Calculated properties

Ru2YSi2 (I4/mmm) by a learned potential, Reuss's bound at 300 K, on a structure that the potential relaxed and DFT didn't → Reuss bulk modulus at 300 K by a learned potential 157.4 GPa
AgSn5Sb3P (R3m) by DFT-r2SCAN → width of the hyperbolic range of photon energy 0.00 eV, chroma C* 1, lightness L* 92, redness a* 0.00, yellowness b* 0.00, least plasma energy over polarisations 4.12 eV
YbGa4 (C2/m) by DFT-r2SCAN → volume 19.3 Å³ per atom; vs experiment: volume = 19.96 Å³/atom (293 K, diffraction)
MoVCsO6 (Ima2) by DFT-r2SCAN → calculated band gap 2.60 eV
Li2RhAs (F-43m) by anisotropic Eliashberg theory in PBEsol → superconducting temperature by anisotropic Eliashberg theory 7.8 K
Cu2KSe2 (I4/mmm) by DFT-r2SCAN → formation energy -0.65 eV per atom
YMgPdSn (F-43m) by DFT-r2SCAN → density 6.55 g/cm³, cohesive energy 3.93 eV/atom, states at Fermi level 0.345 per eV per atom
Na2MgGeS4 (I-4) by DFT-HSE06 → calculated band gap 3.87 eV
LiNa2BP2 (P21/c) by r²SCAN+rVV10 → magnetic moment 0.00 μB per atom
MgNiF4 (Cmmm) by DFT-r2SCAN → calculated band gap 3.38 eV
selenium monochloride (Aea2) by r²SCAN+D4 → calculated least direct gap 2.58 eV
Li2CN2 (I4/mmm) by rev-vdW-DF2 → formation energy -0.75 eV per atom
LiNH3I (Cmc21) by vdW-DF-cx → density 2.56 g/cm³, energy above competing phases -48 meV/atom
AlGaLi (Cmcm) by DFT-PBE → density 3.51 g/cm³, energy above competing phases 24 meV/atom, cohesive energy 2.75 eV/atom, states at Fermi level 0.25 per eV per atom
yttrium monoiodide (R-3m) by r²SCAN+rVV10, from the optical spectrum → plasma energy of the free electrons 1.41 eV
stannite-type ZnCu2SiTe4 by DFT-HSE06 → magnetic moment 0.00 μB per atom